r²SCAN run on NiAs-type BaO (P63/mmc) finished: calculated band gap = 2.9 eV; vs measured: BaO (rocksalt, Fm-3m): band gap 4.0 eV
MACE-MPA-0 (machine-learned potential) run on ordered HfRuSi₀.₅Ge₀.₅ (P6̄m2), superlattice period 1 + 1 finished: elastic stiffness constant C44 = 48.85 GPa, Poisson's ratio from the Hill-averaged bulk and shear moduli = 0.373, longitudinal wave speed cL in a polycrystal = 4.509 km/s, transverse sound velocity vt of the polycrystalline aggregate = 2.029 km/s, θD from the mean sound velocity = 268.3 K
HSE06 run on ordered Ta₀.₅Nb₁.₅CoNi (Cm), superlattice period 2 + 2 finished: ΔHf = 0.1 eV per atom
r²SCAN+rVV10+SOC run on CrSCl, free-standing 2D crystal, 2L, θ = 180°, Cl atop Cr finished: magnetic moment per atom = 1.0 μB/atom
r²SCAN run on tetragonal YNbO₄ finished: calculated band gap = 4.3 eV; vs measured: YNbO4 (C2/c): optical gap 4.4 eV (luminescence excitation spectrum)
vdW-DF run on Mn₂FeGa (P4/mmm) finished: density of states N(E) averaged over approximately EF ± 0.4 eV = 0.858 states/eV per atom, spin polarization near EF = 11.37 %, largest local magnetic moment (spin contribution) = 1.938 μ_B
SevenNet-0 (machine-learned potential) run on Li₄CaPbP₂H₂ (C2/m), superlattice period 2 + 2 finished: ΔHf = -0.5 eV per atom
HSE06 run on Ba2Sr2AgAuO4F2 (Cm), 2 + 2 superlattice finished: average distance from Ba to its 3 nearest neighbors = 2.514 Å, average distance from Sr to its 3 nearest neighbors = 2.381 Å
MS-PBEl run on OsCoSn₄ (I422) finished: density of states N(E) averaged over approximately EF ± 0.4 eV = 0.586 states/eV per atom
rSCAN run on SrO₂ (C2/c) (remark: doubtful: it includes the strain energy of another functional's geometry) finished: ΔHf = -2.1 eV per atom; vs measured: SrO2 (I4/mmm): formation enthalpy -153.6 kcal/mol (298 K)
LDA run on orthorhombic IrSi finished: density of states N(E) averaged over approximately EF ± 0.4 eV = 0.408 states/eV per atom
BLYP run on TaVSi₄ (P4/nmm), superlattice period 2 + 2 finished: density of states N(E) averaged over approximately EF ± 0.4 eV = 0.380 states/eV per atom
PBEsol run on Pb3SnS4 (Pmm2) finished: ΔHf = -0.5 eV per atom
HSE06 run on Ca2HfTiSb4 (P2/m), 1 + 1 superlattice (remark: doubtful: it includes the strain energy of another functional's geometry) finished: ΔHf = -0.8 eV per atom
PET-OMat-S (machine-learned potential) run on Cu3C (R-3c) finished: ΔHf = 0.6 eV per atom
PBEsol+SOC run on Mg2LaSmCu4 (P-6m2), 1 + 1 superlattice finished: magnetic moment per atom = 0.7 μB/atom
r²SCAN run on CrMnO₄ (Cmcm) (remark: not the ground state) finished: magnetic moment per atom = 0.8 μB/atom; vs measured: Mn0.5Cr0.5O2 (alloy, orthorhombically distorted rutile, CaCl2 type, Pnnm): saturation moment per atom 0.107 μB
rVV10 run on AgScS2 (I-42d) finished: ΔHf = -1.2 eV per atom
PBEsol run on ordered Cs₀.₅Rb₀.₅AgCdSe₂ (P4̄m2), superlattice period 1 + 1 finished: ΔHf = -0.7 eV per atom
r²SCAN run on PdNiSi (P4/nmm) finished: density of states N(E) averaged over approximately EF ± 0.4 eV = 0.166 states/eV per atom
r²SCAN run on AgCu₂InBi₂ (P4̄m2) finished: V/N = 22 Å3/atom
PBEsol run on PbMgSeTe (P6₃mc) finished: V/N = 31 Å3/atom
PBEsol run on Mg2YAg (F-43m) finished: density of states N(E) averaged over approximately EF ± 0.4 eV = 0.613 states/eV per atom
mBJ run on chalcopyrite CuGaS₂ finished: energy at which optical absorption first reaches 10 per micrometre = 2.662 eV, reflectivity at 589 nm = 21.95 %, RI at 589 nm = 2.758, optical extinction coefficient at a wavelength of 589 nm = 0.114, RI at 193 nm = 2.510, optical extinction coefficient at a wavelength of 193 nm = 1.669; vs measured: refractive index 2.67 (chalcopyrite)
r²SCAN run on HfZrZnN (Amm2), superlattice period 1 + 1 finished: average distance from Hf to its 2 nearest neighbors = 2.232 Å
vdW-DF run on Ni₂AsSe₂, free-standing 2D crystal finished: density of states N(E) averaged over approximately EF ± 0.2 eV = 0.514 states/eV per atom
PBEsol+DMFT run on NbWC2 (Pmc21), 4 + 4 superlattice finished: maximum long-time d-shell magnetic moment in the paramagnetic phase = 0.115 μ_B, max. instantaneous d moment = 1.655 μ_B, ratio of the quasiparticle effective mass to the band mass = 1.043
HSE06 run on Cs₂BiSbS₄ (P3m1), superlattice period 3 + 3 finished: calculated band gap = 1.1 eV
PBEsol run on LiCa₂CuO₄ (P4/mmm) finished: V/N = 11 Å3/atom
PET-OMat-S (machine-learned potential) run on CoB (Pnma) finished: V/N = 8 Å3/atom; vs measured: volume 7.86 Å³/atom (diffraction)
PBEsol run on Sr2MgZnN (P4/mmm) finished: ΔHf = -0.4 eV per atom
HSE06 run on Ag4Si2TeSSe4 (Pmc21), 2 + 2 superlattice finished: ΔHf = -0.3 eV per atom